Computed values

With DFT (PBEsol), we obtain for Y3Cu4Ge4 [Immm] a formation energy of -0.70 eV per atom.

With r²SCAN+D3(BJ), we obtain for Rh substituting for Zn in ZnMoO4 [P2/c] (1 in 4) a computed widest DOS gap near the Fermi level E_F of 0.948 eV and a computed HOMO-LUMO gap of 0.000 eV. When undoped ZnMoO4 (P2/c) is measured, the band gap is 3.17 eV (powder, diffuse reflectance).

Calculations on a sheet of AsP3 [Pm] (1 layer) with r²SCAN+D3(BJ) yield a cleavage energy of 0.23 J m-2.

With r²SCAN+D3(BJ)-ATM, we obtain for Au6CuAl2 [Fmmm] a formation energy of -0.24 eV per atom.

Calculations on a Vac_Pd⁰ center (4-fold site) in Ca2Pd3AuGa4 [P-4m2] (30-atom host supercell) with hybrid DFT (HSE06) yield a D(E) averaged from about 0.4 eV below to about 0.4 eV above E_F of 0.405 states/eV per atom.

Calculations on UFeGa [P-62m] with DFT (LDA) (remark: doubtful) yield an average volume per atom of 15.2 Å^3/atom.

With SCAN, we obtain for Pb2SnSeTe2 [P3m1] (remark: doubtful) a hole effective mass (harmonic mean over directions) of 0.087 m₀.

With HSE12, we obtain for a Bi_Sn center (site 1 of 5) in ordered Sn0.3125Ge0.6875 [Cm] (1 out of 15) (remark: doubtful) a D(E) averaged from about 0.4 eV below to about 0.4 eV above E_F of 0.106 states/eV per atom.